DFT results

| Formula | Symmetry | Case | experiment | Theory | Volume per atom [A^3/atom] |
|---|---|---|---|---|---|
| NiRu | R3̄m | +1% (0001) biaxial strain | - | DFT-PBEsol | 12.2 |
| CdGe₂NiO₄ | Cm | - | - | rev-vdW-DF2 | 12.4 |
| LuRu3B2 | P6/mmm | +3% biaxial strain in the (0001) plane | unstrained LuRu3B2 (P6/mmm): volume = 12.88 Å³/atom (diffraction) | DFT-r2SCAN | 13.4 |
| GeTe | P6₃mc | - | GeTe (Fm-3m): volume = 26.81 Å³/atom (diffraction) | rev-vdW-DF2 | 34.2 |
| SnZnO2 | P4mm | - | - | PBE+D3(BJ) | 16.8 |
| CoNiSi4 | R-3m | +2% uniaxial strain along [11-20] | - | MACE-MPA-0 (machine-learned potential) | 13.3 |
| Cr₂FeTe₄ | Fd3̄m | - | - | DFT-r2SCAN | 26.1 |
| RhCu | Pm-3m | - | - | PET-OMat-S (machine-learned potential) | 13.1 |
| Ir3Al | P-3m1 | - | - | SevenNet-0 (machine-learned potential) | 14.4 |
| Hf5Mn2Bi | I4/mcm | - | - | DFT-PBE | 20.4 |
| ordered Ge₀.₂₅Si₀.₇₅ | Pm | -3% (001) biaxial strain | - | MACE-MPA-0 (machine-learned potential) | 20.2 |
| Sn3GeSi2N8 | Pm | +1.5% uniaxial strain along [010] | - | DFT-PBE | 14.0 |
| SnSi3O8 | C2 | -1.5% uniaxial strain along [010] | - | DFT-PBEsol | 15.4 |
| Au₃Na₄ | Cmmm | +1% (001) biaxial strain | - | MACE-MPA-0 (machine-learned potential) | 22.4 |
| Al₂GaInP₄ | P4̄2m | -2.4% uniaxial strain parallel to [001] | - | DFT-PBE | 21.9 |
| HfS₃SeZr | P3m1 | - | - | optB88-vdW | 23.1 |
| ordered InP₀.₅As₀.₅ | P4̄m2 | +2.25% uniaxial strain parallel to [001] | - | DFT (LDA) | 26.6 |
| CSn₂ | Imma | - | - | PET-OMAD-S (machine-learned potential) | 20.3 |
| wurtzite CdTe | P63mc | - | CdTe (F-43m): volume = 34.01 Å³/atom (diffraction) | SevenNet-l3i5 (machine-learned potential) | 36.4 |
| CGeSiSn | P3m1 | - | - | rev-vdW-DF2 | 18.5 |
| Hf₅N₆Zr | P2/m | - | - | PET-OMat-S (machine-learned potential) | 11.7 |
| BIn₅N₆ | Cm | - | - | DFT-PBE | 14.3 |
| wurtzite GaN | P6₃mc | at 7.5 GPa | GaN (P63mc) at ambient pressure: volume = 11.52 Å³/atom (diffraction) | DFT-PBE | 11.3 |
| ordered Ta₀.₇₅Nb₀.₂₅Al | I4/mmm | - | - | DFT-PBEsol | 16.5 |
| NiRuSi₄ | R3̄m | at 5 GPa | - | DFT-PBEsol | 13.5 |
| double perovskite AgBr₆Cs₂In | Fm3̄m | - | - | PET-OMAD-S (machine-learned potential) | 32.5 |
| Pt₃Ta | Pmmn | -1% (001) biaxial strain | unstrained Pt3Ta (Pmmn): volume = 15.39 Å³/atom (diffraction) | DFT-PBEsol | 15.2 |
| chalcopyrite CuInSe₂ | I4̄2d | -1% (001) biaxial strain | unstrained CuInSe2 (I-42d): volume = 24.29 Å³/atom (diffraction) | PET-OMat-S (machine-learned potential) | 25.2 |
| double perovskite Ba2YBiO6 | Fm-3m | - | volume = 15.73 Å³/atom (diffraction) | DFT-r2SCAN | 16.0 |
| 1T-TiTe2 | P-3m1 | +1.2% uniaxial strain along [1-100] | unstrained TiTe2 (P-3m1): volume = 26.76 Å³/atom (diffraction) | PBE+D3(BJ) | 25.3 |
| Mo₂N₅Ti₂Zr | C2/m | - | - | PET-OMat-S (machine-learned potential) | 10.4 |
| Na₃SbSe₃ | P2₁3 | - | - | DFT-PBE | 26.8 |